Simulation summary

- Ga2SiO5 (space group Pnnm), (010) biaxial strain, ε = +1%: HSE06@PBE theoretical minimum vertical band gap 4.846 eV
- 1T-platinum(IV) sulfide, in the unit cell of PtSe2: DFT-r2SCAN theoretical minimum vertical band gap 0.682 eV
- HfZr2SiO8 (space group Pmm2): MACE-MPA-0 (machine-learned potential) V/N 11.1 Å3/atom
- Rb2AgSbCl6 (space group Fm-3m): DFT-PBEsol m_e* 0.35 m0
- BiSbS3 (space group Cm): PET-MAD-S 1.6+D3(BJ) (machine-learned potential) E_form -0.41 eV/atom
- TiReS2Se2 (space group Pm): PBE+D3(BJ) V/N 18.9 Å3/atom
- AuAg3In3Ga (space group Amm2): PET-OMat-S (machine-learned potential) lowest optical-branch frequency at the BZ center (negative for an imaginary mode) 24.94 1/cm
- Zr2Si3C5 (space group P3m1): DFT-r2SCAN calculated density 4.264 g/cm^3, mean distance to the closest neighbouring atom 1.960 Å, cell length a 3.277 Å, c lattice constant 13.69 Å, avg. NN distance at the Zr site (4 neighbors) 2.132 Å
- CuGaSSe (space group Cc), at 8 GPa: r2SCANh theoretical minimum vertical band gap 2.083 eV; vs experiment: CuGaSSe (I-42d) at ambient pressure: band gap = 2.08 eV (experimental value quoted from Samanta)
- Sc3In3AlN7 (space group Cm): MACE-MPA-0 (machine-learned potential) B_0 181 GPa
- SrBa2F6 (space group P-3m1): SevenNet-l3i5 (machine-learned potential) B_0 60 GPa
- ordered AlP0.6As0.4 (space group R3m), +1% uniaxial strain parallel to [0001]: DFT-PBE cell length a 3.948 Å, c lattice constant 48.94 Å, calculated density 2.848 g/cm^3, mean distance to the closest neighbouring atom 2.415 Å, min. As–1NN distance 2.447 Å, distance from As to its farthest first-shell neighbor 2.490 Å